| Formula | Symmetry | System | Theory | Remark | Result | experiment |
|---|---|---|---|---|---|---|
| In2O3 | Pbcn | - | LDA | - | calculated E<sub>g</sub>^dir 0.907 eV | In2O3 (bixbyite, Ia-3): optical gap 3.71 eV |
| RbSnInBr<sub>4</sub>Cl<sub>2</sub> | C2 | (001) in-plane biaxial strain of -2.4% | r2SCAN | without LO-TO splitting | ω<sub>max</sub>(Γ) 240 1/cm | - |
| KMgAgTe<sub>2</sub> | I-4m2 | - | PBEsol | - | average volume per atom 29.8 Å^3/atom | - |
| WRh<sub>7</sub> | Fm-3m | - | rev-vdW-DF2 | - | average volume per atom 13.9 Å^3/atom | - |
| Sc2TiZnN | P4/mmm | - | LDA | - | average volume per atom 14.9 Å^3/atom | - |
| Hf<sub>2</sub>C | P4<sub>2</sub>/mnm | - | r2SCAN | - | average volume per atom 16.3 Å^3/atom | - |
| Ba<sub>3</sub>In<sub>2</sub>O<sub>6</sub> | I4/mmm | (110) in-plane biaxial strain of +2% | r2SCAN+D3(BJ)-ATM | - | orientationally averaged electronic relative permittivity ε<sub>r</sub>,∞ 4.231; directionally averaged long-wavelength refractive index 2.057 | - |
| KYIn<sub>2</sub>I<sub>5</sub>Cl | P1 | - | r2SCAN | - | ΔE<sub>f</sub> -1.43 eV/atom | - |
| Sr<sub>2</sub>Mg<sub>3</sub>Ga | R-3m | - | HSE06 | - | average volume per atom 29.0 Å^3/atom | - |
| Zn2Si2PAs3 | C2 | - | r2SCAN | - | orientationally averaged electronic relative permittivity ε<sub>r</sub>,∞ 10.58; directionally averaged long-wavelength refractive index 3.253 | - |
| Ga3NAs2 | P3m1 | - | r2SCAN | - | average volume per atom 18.8 Å^3/atom | - |
| MgTaAu<sub>2</sub> | P4/mmm | - | LDA | - | average volume per atom 16.5 Å^3/atom | - |
| YCoAl5 | P4/mmm | - | HSE06 | without LO-TO splitting | ω<sub>max</sub>(Γ) 396 1/cm | - |
| In3AlSb2As2 | Pmm2 | - | MACE-MPA-0 (machine-learned potential) | - | G<sub>VRH</sub> 19.84 GPa; Hill-averaged Young's modulus 52.19 GPa; maximum phonon frequency at Γ (simulation cell) 309.2 1/cm; mixing enthalpy with respect to Pmm2 In<sub>3</sub>AlAs<sub>4</sub> and Pmm2 In<sub>3</sub>AlSb<sub>4</sub> 16.66 meV per atom; ν<sub>H</sub> 0.315; empirically predicted hardness H<sub>V</sub> 2.996 GPa | - |
| scandium(III) telluride (Sc<sub>2</sub>Te<sub>3</sub>) | R-3c | - | r2SCAN | - | average volume per atom 30.5 Å^3/atom | Sc2Te3 (Fddd): volume 29.41 Å³/atom (298 K, diffraction) |
| L12 CrPt3 | Pm-3m | +1.5% biaxial strain in the (001) plane | BEEF-vdW | - | average volume per atom 15.5 Å^3/atom | unstrained CrPt3 (Pm-3m): volume 14.52 Å³/atom (diffraction) |
| B<sub>2</sub>Al<sub>4</sub>AsSb<sub>5</sub> | P3m1 | +6.75% [0001]/[1-100] shear strain | vdW-DF3-opt1 | - | E<sub>strained</sub> − E<sub>unstrained</sub> 10.48 meV per atom; tangential stress 1.986 GPa | - |
| CdHgSTe | Pm | - | PET-OMat-S (machine-learned potential) | - | G<sub>VRH</sub> 13.34 GPa; Hill-averaged Young's modulus 36.11 GPa; maximum phonon frequency at Γ (simulation cell) 242.4 1/cm; ν<sub>H</sub> 0.353; longitudinal sound speed in the polycrystalline material 3.066 km s⁻¹; v<sub>t</sub> (polycrystal) 1.461 km s⁻¹ | - |
| Sr<sub>4</sub>H<sub>5</sub>F<sub>3</sub> | P-43m | - | HSE06+BSE | - | E<sub>B</sub> of the lowest-lying direct exciton 1.166 eV; E<sub>opt</sub> (first bright exciton) 3.224 eV; refractive index at 589 nm including excitonic effects 1.910 | - |
| seleninyl fluoride (SeOF<sub>2</sub>) | P1 | at 1 GPa | r2SCAN+D3(BJ) | - | average volume per atom 15.3 Å^3/atom | SeOF2 (Pca21) at ambient pressure: volume 16.44 Å³/atom (diffraction) |
| CsPbGaCl<sub>6</sub> | P312 | - | PBEsol | - | ΔE<sub>f</sub> -1.38 eV/atom | - |
| Sn<sub>3</sub>PbO<sub>6</sub> | R3 | - | PBEsol | - | orientationally averaged electronic relative permittivity ε<sub>r</sub>,∞ 5.417; directionally averaged long-wavelength refractive index 2.328 | - |
| molybdenum (Mo) | - | ε_[001] = -3%, uniaxial | PET-MAD-S 1.6 (machine-learned potential) | - | E<sub>strained</sub> − E<sub>unstrained</sub> 11.99 meV per atom; uniaxial stress (tension positive) -8.249 GPa | - |
| Si2CN4 | Aea2 | +1% biaxial strain in the (001) plane, other dimensions held | r2SCAN+D4 | without LO-TO splitting | ω<sub>max</sub>(Γ) 2305 1/cm | - |
| Mg<sub>6</sub>Si<sub>2</sub>N | Fm-3m | - | PBEsol | - | average volume per atom 16.7 Å^3/atom | - |
| Cu<sub>2</sub>HgSiSe<sub>4</sub> | I-42m | (001) in-plane biaxial strain of -3% | PBEsol | without LO-TO splitting | ω<sub>max</sub>(Γ) 414 1/cm | - |
| cadmium silicon phosphide chalcopyrite | - | at 0.5 GPa | r2SCAN | - | average volume per atom 21.1 Å^3/atom | - |
| Sn<sub>2</sub>Ge<sub>3</sub>C | P3m1 | - | LAK | doubtful: it includes the strain energy of another functional's geometry | ΔE<sub>f</sub> 0.46 eV/atom | - |
| GeSeSO<sub>8</sub> | Cm | - | PBEsol+D3(BJ) | - | hole effective mass m<sub>h</sub>* harmonically averaged over directions 3.426 m_e; mixing enthalpy with respect to C2/m GeS<sub>2</sub>O<sub>8</sub> and C2/m GeSe<sub>2</sub>O<sub>8</sub> 2.256 meV per atom | - |
| MgLaNS | P4/mmm | - | PET-OMat-S+D3(BJ) (machine-learned potential) | - | G<sub>VRH</sub> 54.45 GPa; Hill-averaged Young's modulus 137.7 GPa; c<sub>11</sub> 215.2 GPa; c<sub>12</sub> 77.55 GPa; c<sub>13</sub> 37.93 GPa; c<sub>33</sub> 159.8 GPa | - |
| ordered KSe<sub>0.75</sub>S<sub>0.25</sub> | P3m1 | - | HLE16 | - | hole effective mass m<sub>h</sub>* harmonically averaged over directions 1.908 m_e | - |
| In<sub>4</sub>Ga<sub>2</sub>P<sub>3</sub>As<sub>3</sub> | P3m1 | - | MGGAC | - | electron band mass 0.12 m_e | - |